DFT results

| compound | space group | system | theory | remark | result | experimental value |
|---|---|---|---|---|---|---|
| cubic perovskite PbSnO3 | Pm-3m | - | PW91 | - | calculated VBM–CBM gap 1.45 eV | PbSnO3 (Fd-3m): band gap 2.8 eV (powder, UV-vis diffuse reflectance) |
| KAgH2S2 | P-4m2 | pressurized to 8 GPa | PET-OMat-S (machine-learned potential) | - | mean atomic volume 15.5 Å³ per atom | - |
| Lu2ScAlO6 | P4/mmm | - | GGA-PBEsol | - | Debye temperature (elastic) 556.9 K | - |
| YTaO4 | P21 | (010)-plane biaxial strain: -1% | CHGNet 0.3.0 (machine-learned potential) | - | mean atomic volume 12.2 Å³ per atom | unstrained YTaO4 (P2/c): volume 12.22 Å³/atom (diffraction) |
| CdHgSe2 | P4/mmm | initial space group Amm2 | PBE+D3(BJ) | doubtful: it includes the strain energy of another functional's geometry | E_f -0.29 eV per atom | - |
| hexagonal Sb2Te | P-3m1 | (0001)-plane biaxial strain: +1% | r2SCAN+rVV10 | doubtful | mean density of states in a window of roughly ±0.2 eV centred on EF 0.087 states/eV per atom | - |
| ZrSiO4 | P2 | - | GGA-PBEsol | - | E_f -3.03 eV per atom | ZrSiO4 (phase not stated): formation enthalpy -2023.8 kJ/mol (298 K) |
| In2GaAlSb4 | P-4m2 | - | DFT-LDA | without LO-TO splitting | highest phonon wavenumber at q = 0 (without LO–TO splitting) 317 cm-1 | - |
| CrMoO6 | - | sheet, -1% in-plane biaxial strain | GGA-PBEsol | - | mh* (harmonic average over directions) 1.088 mₑ; strain-induced change in total energy 1.513 meV/atom; average in-plane stress (tensile positive) -0.917 N/m | - |
| HfWO4 | P21 | +1.2% uniaxial strain along [100] | r²SCAN | - | longest W bond length in the first coordination shell 2.156 Å; average transverse strain -0.339 % | - |
| In3Se2S | - | sheet | GGA-PBEsol | doubtful | CBM depth below vacuum 4.27 eV | - |
| B3Al5N8 | Pm | - | r²SCAN | without LO-TO splitting | highest phonon wavenumber at q = 0 (without LO–TO splitting) 1009 cm-1 | - |
| Al2NP | P-4m2 | - | PBE+D3(BJ) | - | K0 122 GPa | - |
| MgZnGe2O6 | R3 | -2.4% uniaxial strain along [11-20] | GGA-PBE | - | calculated smallest direct gap 3.127 eV | - |
| rutile SnO2 | P42/mnm | (001)-plane biaxial strain: -0.8% | MACE-MPA-0 (machine-learned potential) | - | strain-induced change in total energy 1.336 meV/atom; mean in-plane normal stress in the tension-positive convention -2.153 GPa | - |
| Ca3ZrSn2O9 | Cmmm | - | GGA-PBE | - | electron effective mass 0.30 mₑ | - |